{"formula": "Mg2TiGeO6", "sg": "R3", "case": "-1.6% uniaxial strain along [0001]", "xc": "MACE-MPA-0 (machine-learned potential)", "volume [Å³/atom]": 10.2}
{"formula": "Pb3Si", "sg": "P-4m2", "xc": "SevenNet-0 (machine-learned potential)", "remark": "doubtful: it relaxed to a cell whose proportions differ from the given one's by over 8%", "volume [Å³/atom]": 37.4}
{"formula": "SbSI", "sg": "Pnma", "experimental value": "volume 29.49 Å³/atom (diffraction)", "xc": "SevenNet-0+D3(BJ) (machine-learned potential)", "volume [Å³/atom]": 28.9}
{"formula": "1T-SnSe2", "sg": "P-3m1", "case": "(0001) plane strained biaxially by +2%", "experimental value": "unstrained SnSe2 (P-3m1): volume 25.74 Å³/atom (diffraction)", "xc": "MACE-MPA-0+D3(BJ) (machine-learned potential)", "volume [Å³/atom]": 26.3}